Crystal	Symmetry	System	experiment	Functional	Atomic volume [Å^3/atom]
IrB2	P63/mmc	-	-	r2SCAN	9.5
Cs3AuBr2	Immm	-	-	HSE06	50.4
TiSnS2Te2	P3m1	-	-	r2SCAN+D3(BJ)	25.3
CsYS2	R-3m	-	-	r2SCAN	29.2
ZrMoSe3Te	P3m1	-	-	LDA	22.0
ordered PbTe0.6S0.2Se0.2	Cm	-	-	rMS-RPBEl	32.5
Pb7S5SeTe	R3m	-	-	HSE06	28.0
RhPt2Al2	C2/m	-	-	TM	14.9
AgGaGeS4	I-4	-	-	SOGGA	21.5
InAlAsSb	R3m	-	-	HISS	28.4
NbRh	P4/mmm	-	volume = 15.38 Å³/atom (diffraction)	LDA	15.1
RuAl5	P-62m	-	-	HISS	14.5
ordered Ga1.5Al1.5P2Bi	Pmm2	-	-	r2SCAN	23.7
rock salt SrS	Fm-3m	-0.8% uniaxial strain along [111]	unstrained SrS (Fm-3m): volume = 27.27 Å³/atom (diffraction)	AM05	27.1
In4Ga2P3As3	P3m1	-	-	LDA	24.5
InAl2Se3	C2/m	-	-	HSE06+D3(BJ)	25.3
Ca2ThS4	Cmmm	-4.5% uniaxial strain along [001]	-	LDA	25.2
Mo2AlRh	I4/mmm	-	-	optPBE-vdW	15.0
Ag5Al	P4/mmm	at 6 GPa	-	HSE06	16.3
A15 Ta3Sn	-	-1.2% biaxial strain in the (001) plane	unstrained Ta3Sn (Pm-3n): volume = 18.36 Å³/atom (diffraction)	r2SCAN+SOC	18.3
YCuMnGe2	I-4m2	-0.75% uniaxial strain along [110]	-	HISS	17.9
L10 VIr	P4/mmm	+0.5% biaxial strain in the (100) plane	unstrained VIr (P4/mmm): volume = 14.00 Å³/atom (diffraction)	HSE06	13.5
Mo2RuNi	Cmmm	-	-	PBEsol	13.6
NiSnF6	R-3	-	volume = 13.18 Å³/atom (diffraction)	r2SCAN	12.9